tetragonal Co₂ZrSi₂ in I4/mmm, #139 was studied in DFT-LDA, where its density of states at the Fermi level equals 0.504 states/eV per atom.

Within rVV10, rhombohedral GeSb₂S₄ in R3̄m, #166 (remark: without LO-TO splitting) is found to have a highest zone-center phonon of 345 cm⁻¹.

wolframite-type scandium tantalate (+1.5% strain applied along the [001] axis) was studied in DFT (r2SCAN), where its longest distance from O to its first shell of neighbours equals 2.171 Å and its mean transverse strain equals -0.448 %.

trigonal SiSSe in P3m1, #156 was studied in PBE+D3(BJ), where its calculated band gap equals 0.59 eV.

face-centered cubic ruthenium was studied in WC+SOC, where its density of states within about 0.2 eV of the Fermi level equals 1.046 states/eV per atom and its mean Fermi velocity equals 6.884 10⁵ m/s.

cubic rhodium (Rh) in Fm3̄m, #225 was studied in DFT (PBE), where its volume equals 14.1 Å³ per atom. In experiments on it, the volume is 13.75 Å³/atom (diffraction).

Within rev-vdW-DF2, 1T-hafnium disulfide in P3̄m1, #164 is found to have a bulk modulus of 43 GPa. In experiments on it, the bulk modulus is 31.9 GPa.

Within r2SCAN+D3(BJ), monoclinic ordered MoS₀.₂₅Se₁.₇₅ in Pm, #6 (-1.5% (001) biaxial strain) is found to have a longest distance from S to its first shell of neighbours of 2.401 Å and a strain normal to the (001) plane of 0.672 %.